Simulation summary

Crystal  Space group  System  Functional  Remark  Result  expt.
GaAlN2  P3m1  v_{Ga}^{×} center, 36-atom cell, from the pure elements  PBE  -  formation energy 6.99 eV  -
Ti3Pb  P63/mmc  -  SevenNet-0 (machine-learned potential)  -  V/N 18.8 Å³/atom  -
Hf2ZrCN2  Imm2  -  PBE  -  V/N 12.1 Å³/atom  -
Mn2InB2 (100) surface  Cmmm  8.6 Å film  rev-vdW-DF2  doubtful  N(E) within ~0.2 eV of E_F 1.009 states/eV per atom  -
NaLiTaNbS6  R3  -  PBE  -  hole effective mass (harmonic mean over directions) 1.075 m₀; Γ-point frequency of the computational cell's topmost phonon branch 447.4 cm^-1  -
rock-salt titanium(III) nitride  -  Nb_{Ti} center, 12.5% Nb  LDA  -  N(E) within ~0.4 eV of E_F 0.410 states/eV per atom  -
AlInB2O6  R-3  -  PBEsol  -  theoretical density 4.704 g/cm3; avg. NN distance r_NN 1.515 Å; cell parameter a 4.661 Å; cell length c 14.60 Å; average nearest-neighbor distance around In (CN = 6) 2.181 Å; average nearest-neighbor distance around Al (CN = 6) 1.921 Å  -
hexagonal graphite (carbon)  -  free-standing 2D crystal, 1 layer  LDA  doubtful  work function 4.65 eV  C (graphene, P63/mmc): work function = 4.34 eV (monolayer, film)
W5Mo2 (001) surface  C2/m  15.8 Å film  optB88-vdW  -  N(E) within ~0.2 eV of E_F 0.690 states/eV per atom  -
WMoO6  Cmm2  N_{O} center (site 3 of 4), 4.17% N  PBEsol  -  theoretical maximum bandgap in the neighbourhood of the Fermi energy 0.807 eV; theoretical electronic gap between occupied and empty levels 0.022 eV  -
Zn2C  P4_2/mnm  -  r2SCAN+D4  doubtful: it includes the strain energy of another functional's geometry  formation energy per atom 0.54 eV/atom  -
Sc2InAl2N5  R-3m  Zr_{Sc} center, 12.5% Zr  AM05  -  theoretical maximum bandgap in the neighbourhood of the Fermi energy 1.210 eV; theoretical electronic gap between occupied and empty levels 0.000 eV  -